DFT results

Within r2SCAN, tetragonal GaAl2P2Sb in I-4m2 (at 2 GPa) is found to have an average volume per atom of 22.6 Å^3/atom.

Within LDA, In2GaBAs4 in Pmm2 is found to have an average volume per atom of 22.0 Å^3/atom.

orthorhombic CsNaAu2F8 in Imm2 was studied in r2SCAN (remark: doubtful: it relaxed to a cell whose proportions differ from the given one's by over 8%), where its average volume per atom equals 17.3 Å^3/atom.

Within PBEsol, rock salt niobium(IV) carbide (+2.25% [111] uniaxial strain) is found to have an average volume per atom of 11.1 Å^3/atom. Measurements on unstrained NbC (Fm-3m) find a volume of 11.16 Å³/atom (diffraction).

Within r2SCAN, MgLaNi4 in F-43m is found to have an average volume per atom of 14.8 Å^3/atom.

Ag2GeTeO6 in R3 was studied in HSE06, where its average volume per atom equals 13.0 Å^3/atom.

rhombohedral barium titanium trisulfide in R-3c was studied in r2SCAN, where its average volume per atom equals 22.4 Å^3/atom. In the lab, BaTiS3 (P63/mmc) shows a volume of 22.92 Å³/atom (diffraction).

Within r2SCAN, hexagonal Sc2AsSe in P63/mmc is found to have an average volume per atom of 20.6 Å^3/atom.

orthorhombic MgPt2In in Cmcm was studied in WC, where its average volume per atom equals 16.7 Å^3/atom.

orthorhombic Mn3Zn2Al in Cmmm was studied in PET-OMat-S (machine-learned potential), where its average volume per atom equals 13.4 Å^3/atom.

cubic indium antimonate in F-43m was studied in SevenNet-0 (machine-learned potential), where its average volume per atom equals 30.3 Å^3/atom.

Within HSE06, cubic NbPt2 in Fd-3m is found to have an average volume per atom of 16.3 Å^3/atom. Measurements on NbPt2 (Immm) find a volume of 15.60 Å³/atom (diffraction).

Within PBEsol, trigonal CoBi2O6 in P-31m (+2.4% [0001] uniaxial strain) is found to have an average volume per atom of 12.4 Å^3/atom.

tetragonal Cs2BaPtO4 in I-4m2 was studied in r2SCAN, where its average volume per atom equals 20.4 Å^3/atom.

orthorhombic KLiCu2Br4 in I222 was studied in r2SCAN, where its average volume per atom equals 27.8 Å^3/atom.

Within r2SCAN, SnGe in P-6m2 is found to have an average volume per atom of 28.8 Å^3/atom.

tetragonal BeAg2TiSe4 in I-4 was studied in HSE06, where its average volume per atom equals 23.4 Å^3/atom.

Within PET-MAD-S 1.6 (machine-learned potential), anatase titanium(IV) oxide ((100) plane strained biaxially by -2%) is found to have an average volume per atom of 11.1 Å^3/atom. In experiments on unstrained TiO2 (I41/amd), the volume is 11.35 Å³/atom (298 K, diffraction).

orthorhombic Al3PAs2 in Cmc21 was studied in r2SCAN, where its average volume per atom equals 22.1 Å^3/atom.

Within PBEsol, orthorhombic SrCaPt2Ga in Imm2 ((010) plane strained biaxially by -1.5%) is found to have an average volume per atom of 21.4 Å^3/atom.

Within r2SCAN, monoclinic Ba2Ca2SiGeSe8 in Pm is found to have an average volume per atom of 28.7 Å^3/atom.

trigonal In3AlAs2Sb2 in P3m1 was studied in PBEsol, where its average volume per atom equals 29.9 Å^3/atom.

tetragonal AlHf4N4 in I4/m (at 16 GPa) was studied in r2SCAN, where its average volume per atom equals 11.5 Å^3/atom.

MnIn12 in Im-3 was studied in r2SCAN, where its average volume per atom equals 25.0 Å^3/atom.